Computed values

| Compound | Symmetry | System | Functional | Remark | Result | experiment |
|---|---|---|---|---|---|---|
| ordered Hf0.5Zr0.5SiO4 | I-4m2 | Sb_Si (site 1 of 2), sublattice concentration 1/6 | DFT-PBEsol | - | substitution energy 7.33 eV | - |
| SrEuAsI | R3m | (11-20) face, 4.5 Å slab | hybrid DFT (HSE06) | - | magnetization M 1.75 μB/atom | - |
| NiCoSi4 | - | (100) thin film, roughly 8 Å in thickness, a {110} face of the cubic parent, outermost cobalt substituted with platinum | DFT-PBEsol | - | vacuum work function 4.87 eV | - |
| ordered Mg0.5Zn0.5O | P4/mmm | (110) face, 4.3 Å slab | DFT-PBE | - | average distance from each atom to its closest neighbor 2.126 Å; z_max − z_min of the slab's atomic positions 2.284 Å; shortest interatomic distance d_min 2.106 Å | - |
| ordered MoSSe0.5Te0.5 | P3m1 | V_S[0] (site 1 of 2), vs. pure elements, 24 atoms/cell | rev-vdW-DF2 | - | formation enthalpy 3.55 eV | - |
| TiNbCu2 | P2/m | (001) surface, 8.8 Å film | DFT-PBEsol | - | average distance from each atom to its closest neighbor 2.636 Å; z_max − z_min of the slab's atomic positions 6.589 Å; shortest interatomic distance d_min 2.616 Å | - |
| Mo3Nb2 | C2/m | (001) face, 13.7 Å slab | DFT (r2SCAN) | - | vacuum work function 3.75 eV | - |
| chalcopyrite SnZnAs2 | - | (110) face, 8.3 Å slab | rSCAN | doubtful: it includes the strain energy of another functional's geometry | surface energy 0.66 J m⁻² | - |
| Al2CO | P-6m2 | (11-20) face, 6.9 Å slab | HSEsol | - | electron affinity χ 2.63 eV | - |
| Co2NiCu2 | Immm | - | DFT (r2SCAN) | - | D(E) averaged from about 0.2 eV below to about 0.2 eV above EF 0.726 states/eV per atom; spin polarisation near the Fermi level -56.55 %; highest spin moment of any atom 1.829 μ_B | - |
| chalcopyrite NaPN2 | I-42d | - | DFT-PBEsol | - | cell volume per atom 10.8 A^3/atom | volume 10.78 Å³/atom (diffraction) |
| quartz (SiO2) | P3_121 | (0001) face, 7.3 Å slab | RPBE | - | IP 8.34 eV | SiO2 (amorphous): ionisation energy 9.4 eV |
| AgCa | Cmcm | - | DFT-PBE | - | cell volume per atom 27.4 A^3/atom | volume 27.05 Å³/atom (diffraction) |
| beta-Si3N4 | - | Si_i[0], 28-atom supercell | DFT-PBE | - | calculated largest gap near EF 1.836 eV; calculated E_LUMO − E_HOMO 0.993 eV | undoped Si3N4 (amorphous): band gap 5.0 eV (stoichiometric) |
| MgLaSi | I4_1md | (110) face, 7.7 Å slab | DFT (LDA) | - | vacuum work function 3.58 eV | - |
| ordered HgS0.5Te0.5 | R3m | (11-20) face, 8.8 Å slab | DFT-PBEsol | - | electron affinity χ 4.50 eV | - |